Compound, Space group, System, Theory, Calculated band gap [eV], lab value
CaC2N2Se2, C2/c, +3.6% uniaxial strain along [010], HSE, 4.02, -
In₂Bi₂Se₅, P3̄m1, biaxially strained by -4.5% in the (0001) plane, rVV10, 0.00, -
ScAg₂In₄, P4/mmm, -, HSE, 0.00, -
AlB2-type CrB₂, -, applied [11̄00]–[112̄0] shear of +0.75%, HISS, 0.00, "unstrained CrB2 (P6/mmm): band gap = 0 eV (a metal, no gap)"
LaAu₂Sn₂, I4/mmm, same cell size and shape as LaAu₂Ge₂, HSE, 0.00, -
NiAs-type TiS, -, -2.4% uniaxial deformation along [11̄00], r²SCAN, 0.00, -
TaTi₂Mo₃, P4/mmm, -, HSE, 0.00, -
SrSi₂, Pnma, -, DD-RSH-CAM, 1.13, "SrSi2 (SrSi2 type, P4332): band gap = 0.04 eV (thermal gap from carrier density at 180-300 K, Hall carrier density)"